Al2Ga2P3As [Cm] by r2SCAN => static dielectric constant 10.7
Mo₃CrN₄ [P-3m1], neutral point defect Oᵢ, simulation box of 32 atoms by PBEsol+U => density of states within about 0.4 eV of the Fermi level 0.338 states/eV per atom, spin polarisation near the Fermi level -9.50 %, net spin moment of the cell 8.463 μB, largest spin moment on one atom 3.008 μB
ScIn₃O₆ [R3] by r2SCAN => volume 12.6 Å³ per atom
InGa5As5Sb [P3m1], neutral Sb-on-Ga antisite (site 5 of 5), 36-atom cell by PBE => calculated gap between filled and empty levels 0.000 eV
HfVO₄(100) slab [Cmmm], film 9.8 angstroms in thickness by LDA => density of states within about 0.2 eV of the Fermi level 0.330 states/eV per atom, spin polarisation near the Fermi level 99.98 %, largest spin moment on one atom 1.160 μB
Bi2Sb4Te9 [C2/m], sheet, 1 layer by PET-OMat-S+D3(BJ) (machine-learned potential) => formation energy -0.08 eV per atom
ω-Ti(10-10) slab, film 16.7 angstroms in thickness by RPBE => density of states within about 0.2 eV of the Fermi level 1.311 states/eV per atom
VS2 [P-3m1], Sb substituting for S, 5.56% Sb by PBE+D3(BJ) => lattice constant a 3.156 Å, lattice constant c 5.620 Å, mean distance from the doped site to its 3 nearest neighbours 2.753 Å, change in volume per atom 1.377 %
GeSc₂Te₄ [I-4m2] by r2SCAN (remark: doubtful: it includes the strain energy of another functional's geometry) => formation energy -0.91 eV per atom
β-InSe, 2D form, 1-layer-thick film by HSEsol => calculated band gap 2.43 eV; vs lab value: InSe (P63/mmc): band gap = 1.34 eV (as the energy of the lowest free exciton, at 17 K, by optical absorption, on a single crystal)
ordered NbTe₁.₅S₀.₅, 2D form by PBEsol => work function 5.13 eV
TiSe [Pnma], (100) surface, 16.0 Å film by PBEsol (remark: doubtful: the cells may differ in a second way, such as a distortion that only some of them made, so their differences needn't come from the stated change) => work function 4.78 eV